Simulation summary

PBEsol predicts that SnSiGe2 (P3m1) (P3m1 configuration, 75% heteroatomic pairs) has a cell volume per atom of 24.8 Å^3/atom.

PBE+D3 gives CaMgGe (F-43m) (remark: without LO-TO splitting) a highest phonon wavenumber at q = 0 (without LO–TO splitting) of 234 cm⁻¹.

GW (G0W0 from PBE) gives rock-salt SrS (Fm-3m) a theoretical band-gap energy of 4.00 eV. In experiments on it, the band gap is 4.3 eV (rock salt, indirect).

PBEsol gives InAl2Ga3N3P3 (P31m) a theoretical band-gap energy of 0.00 eV.

PBEsol predicts that YAlO3 (R32) (at 6 GPa) has a unit-cell edge length a of 5.296 angstrom, a c lattice constant of 13.54 angstrom, a crystallographic density D_x of 4.966 g/cm3, an average nearest-neighbor distance of 1.985 angstrom, a shortest Y–X distance (X in the first shell) of 2.113 angstrom and a maximum first-shell Y–neighbour separation r_max of 2.364 angstrom. In experiments on YAlO3 (Pnma) at ambient pressure, the density is 5.37 g/cm³ (298 K, Ce-activated).

vdW-DF-C09 predicts that sphalerite-type cadmium selenide (uniaxial strain ∥ [001]: +3%) has an E_strain of 1.770 meV per atom and a stress along the uniaxial loading direction (positive for tension) of 0.692 GPa.

MACE-MPA-0 (machine-learned potential) gives Zr2SrBaO6 (Pmm2) (ε = +2.4% along [001], all other strain components zero) an E_strain of 5.156 meV per atom and a stress along the uniaxial loading direction (positive for tension) of 4.063 GPa.

MACE-MPA-0+D3(BJ) (machine-learned potential) predicts that Sr6PbSnO2 (P4/mmm) (-1% uniaxial strain along [100]) has a cell volume per atom of 26.6 Å^3/atom.

PBE predicts that Ta3VP4 (Pmm2) has a cell volume per atom of 15.4 Å^3/atom.

PBE gives thiospinel tricobalt tetrasulfide (-2% (001) biaxial strain) a cell volume per atom of 14.0 Å^3/atom. Measurements on unstrained Co3S4 (Fd-3m) find a volume of 14.84 Å³/atom (diffraction).

GFN1-xTB (tight binding) gives Al3P2As (P3m1) a cell volume per atom of 21.5 Å^3/atom.

LDA+U predicts that a sheet of CaH2O2 (on the lattice of CdH2O2) has a harmonic average of the effective mass of holes over crystal directions of 1.216 m0.

PBE0@PBE gives cubic cesium zirconium iodide a theoretical minimum vertical band gap of 3.686 eV.

PET-OMat-S (machine-learned potential) predicts that WSnO5 (Pm) (uniaxial strain ∥ [001]: +3.6%) has an E_strain of 4.507 meV per atom and a stress along the uniaxial loading direction (positive for tension) of 2.235 GPa.

PBEsol predicts that CoNiGeSi (P21) has a shortest Ge–X distance (X in the first shell) of 2.363 angstrom and a maximum first-shell Ge–neighbour separation r_max of 2.837 angstrom.

r2SCAN predicts that Zr3HfN4 (P-6m2) has a mean density of states in a window of roughly ±0.4 eV centred on E_F of 0.248 states/eV per atom and an energy relative to the P-3m1 ordering with 25% unlike pairs of 0.030 meV per atom.